Simulation summary

Compound  Space group  System  Method  Remark  Result  experimental value
Pt  Fm-3m  (111) plane strained biaxially by +2.25%  DFT-r2SCAN  -  resistivity ρ at 300 K 11 μΩ-cm  unstrained Pt (Fm-3m): resistivity 9.81 μΩ cm (273 K, bulk metal)
BaHg2  Imma  -  DFT-HSE06  -  wavenumber of the lowest-lying optical phonon at the Brillouin zone centre (negative if imaginary) 13.34 cm-1  -
CsCl-type AlRu  -  (110) plane strained biaxially by -1%  r2SCAN-L  -  atomic volume 13 Å^3/atom  unstrained AlRu (Pm-3m): volume 13.39 Å³/atom (diffraction)
MgZnTe2  Pmc21  -  PBE0  -  calculated lowest direct bandgap 3.239 eV  -
CaF2-type CoSi2  -  applied [110]–[001] shear of +4.5%  DFT-PBEsol  -  DOS within ~0.2 eV of E_F 0.349 states/eV per atom; average Fermi velocity 7.247 10⁵ m/s; total energy per atom referenced to zero strain 7.906 meV/atom; σ_shear 4.308 GPa  -
AgCuMgSnTe4  I-4  -  DFT-r2SCAN  without LO-TO splitting  highest phonon wavenumber at q = 0 (without LO–TO splitting) 254 cm-1  -
GaInK2S4  I-4  -  SCAN  doubtful: it includes the strain energy of another functional's geometry  ΔH_f -1.2 eV per atom  -
Y3Pd2Ga  P4/mmm  -  PBEsol+SOC  -  DOS within ~0.2 eV of E_F 0.600 states/eV per atom  -
ferroelectric LiNbO3  -  P = 6 GPa  DFT-HSE06  -  calculated lowest direct bandgap 5.262 eV  LiNbO3 (R3c) at ambient pressure: smallest direct gap 3.8 eV (single crystal, optical absorption)
Ag2Cl6NaSc  R-3  -1% uniaxial strain parallel to [1-100]  DFT-HSE06  doubtful: the cell may not be fully relaxed  calculated lowest direct bandgap 4.779 eV; total energy per atom referenced to zero strain 0.216 meV/atom  -
CdPb2Se4Sn  R-3m  -  DFT-r2SCAN  -  ΔH_f -0.6 eV per atom  -
CuGe2NiY  I-4m2  -  DFT-PBEsol  -  DOS within ~0.2 eV of E_F 0.393 states/eV per atom; modulus of rigidity (Hill average) 56.48 GPa; Young's modulus (Voigt–Reuss–Hill average) 147.1 GPa; elastic stiffness c11 202.7 GPa; elastic stiffness c12 58.41 GPa; elastic stiffness c13 100.8 GPa  -
ordered FeSi0.5Ge0.5  P4/mmm  -  DFT-r2SCAN  -  wavenumber of the lowest-lying optical phonon at the Brillouin zone centre (negative if imaginary) 197.8 cm-1  -
ClINa  P1  -  DFT-r2SCAN  -  ΔH_f -1.3 eV per atom  -
AlBiCa2O6  R3  -  DFT-r2SCAN  -  wavenumber of the lowest-lying optical phonon at the Brillouin zone centre (negative if imaginary) 181.6 cm-1; ⟨ε_∞⟩ 3.971; isotropically averaged refractive index n(λ → ∞) 1.993; birefringence n_∥ − n_⊥ relative to the optic axis -0.150  -
AsCs2PSi  Ima2  -  DFT-r2SCAN  -  ρ 3.812 g/cm3; average nearest-neighbour interatomic distance 2.813 Å; unit-cell parameter a 6.318 Å; b lattice parameter 14.46 Å; unit cell dimension c 7.623 Å; mean nearest-neighbour (NN) distance of phosphorus for a coordination number of 2 2.285 Å  -
AlCdLa2  P4/mmm  cell parameters taken from La2InCd  TM  -  DOS within ~0.2 eV of E_F 0.860 states/eV per atom; average Fermi velocity 2.687 10⁵ m/s  -
LuRu  Pm-3m  -  DFT-HSE06  -  atomic volume 18 Å^3/atom  volume 18.45 Å³/atom (diffraction)
CsLiNaP  R3m  -  DFT-PBEsol  -  atomic volume 30 Å^3/atom  -
TiCu2Al  Fm-3m  +3% uniaxial strain along [110]  HISS  -  DOS within ~0.2 eV of E_F 0.332 states/eV per atom; average Fermi velocity 6.426 10⁵ m/s; total energy per atom referenced to zero strain 4.813 meV/atom; tension-positive uniaxial stress 4.690 GPa  -
Al4CaZn  F-43m  cell parameters taken from CaMgAl4  WC  -  calculated band gap E_g 0.0 eV  -
Ta5Zr  Cmmm  -  DFT-HSE06  -  bulk modulus 175 GPa  -
AuCuO4Sr2  P4/mmm  -  PBEsol+DMFT  -  max. long-lived d moment (PM state) 0.069 μB; largest instantaneous d-shell magnetic moment 0.791 μB; m*/m_band 1.029  -
Pb6S2SeTe3  C2/m  -  DFT-r2SCAN  doubtful  m_e* 0.16 m0  -